First-principles data

With GLLB-SC, we obtain for Cu2CsCl3 (Cmcm) (-0.8% biaxial strain in the (001) plane) a theoretical smallest direct gap of 4.611 eV. In the lab, Cu2CsCl3 (Cmcm) shows an optical gap of 4.33 eV (film, 90 K, optical absorption).

Calculations on MgZnW2O8 (P2) with HSE06@PBE yield a theoretical smallest direct gap of 4.916 eV.

With DFT (LDA), we obtain for ScSbSeTe2 (P2_1/m) a theoretical smallest direct gap of 0.732 eV.

Calculations on rock-salt CaSe (Fm-3m) with HSE06+D3(BJ) yield a theoretical smallest direct gap of 4.081 eV. Measurements on CaSe (Fm-3m) find a smallest direct gap of 4.9 eV (NaCl structure, 2 K, at X).

Calculations on Ge6STe5 (P1) (+1.5% biaxial strain in the (001) plane) with PW91 yield a theoretical smallest direct gap of 0.641 eV.

Calculations on Zn3CdS2Se2 (P3m1) (at 8 GPa) with HSE06@PBE yield a theoretical smallest direct gap of 1.870 eV.

Calculations on a two-dimensional structure of PbCdO2 (+1% biaxial strain in its plane) with MS2 yield a theoretical smallest direct gap of 3.014 eV.

Calculations on Zn2CdS3 (I-4m2) (+2% biaxial strain in the (001) plane) with PBE+D3 yield a theoretical smallest direct gap of 1.516 eV.

Calculations on AlIn2As2Sb (Imm2) (+2.4% biaxial strain in the (010) plane) with mBJ yield a theoretical smallest direct gap of 0.645 eV.

Calculations on 3C-SiC (F-43m) (+0.75% uniaxial strain along [110]) with DFT-HSE06 yield a theoretical smallest direct gap of 5.688 eV. Measurements on unstrained SiC (3C, F-43m) find a smallest direct gap of 6.0 eV (298 K).

With HSE06@PBE, we obtain for BaSnP2O8 (C2/m) (+2.4% uniaxial strain along [001], other dimensions held) a theoretical smallest direct gap of 5.849 eV. When unstrained BaSnP2O8 (C2/m) is measured, the optical gap is 3.65 eV (UV absorption edge, UV-Vis absorption).

Calculations on La4N2O3 (P-6m2) with LAK yield a theoretical smallest direct gap of 0.448 eV.

Calculations on Al5Ga2InN8 (P-42m) with DFT (LDA) yield a theoretical smallest direct gap of 2.421 eV.

With mBJ, we obtain for GeSc2Se2Te2 (I-4m2) (+2% biaxial strain in the (001) plane, other dimensions held) a theoretical smallest direct gap of 1.023 eV.

Calculations on BaScGeH (P3m1) (on the lattice of BaAlGeH) with DFT-HSE06 yield a theoretical smallest direct gap of 1.874 eV.

Calculations on ordered CdS0.5Te0.5 (P3m1) with HSE06+D3(BJ) yield a theoretical smallest direct gap of 0.984 eV.

With HSE06@PBE, we obtain for ordered Hf0.5Zr0.5O2 (P-4m2) a theoretical smallest direct gap of 6.333 eV.

With HSE06@PBE, we obtain for CdSnO2 (P21/m) a theoretical smallest direct gap of 1.599 eV.

With PBEsol+D3(BJ), we obtain for β-GaSe (P63/mmc) (-2.4% biaxial strain in the (0001) plane) a theoretical smallest direct gap of 1.283 eV. When unstrained GaSe (P63/mmc) is measured, the smallest direct gap is 1.97 eV (powder, diffuse reflectance).

Calculations on TlCsBr2 (P-3m1) with DFT-PBEsol yield a theoretical smallest direct gap of 3.030 eV.

With DFT-PBE, we obtain for CuAu-ordered GaP0.5As0.5 a theoretical smallest direct gap of 0.714 eV. As measured, GaP0.5As0.5 (alloy, F-43m) has a smallest direct gap of 2.04 eV (polycrystal, 1e+17 carriers per cm³, 300 K, electroreflectance).

With DFT-PBE, we obtain for AlKNa2F6 (Fm-3m) a theoretical smallest direct gap of 5.194 eV.

Calculations on NbTa2AsO10 (Amm2) with PBE0 yield a theoretical smallest direct gap of 5.630 eV.

Calculations on MgSiO3 (Ibam) with HSE06@PBE yield a theoretical smallest direct gap of 6.454 eV. Measurements on MgSiO3 (enstatite, Pbca) find a band gap of 8.8 eV (300 K, normal-incidence specular reflectance).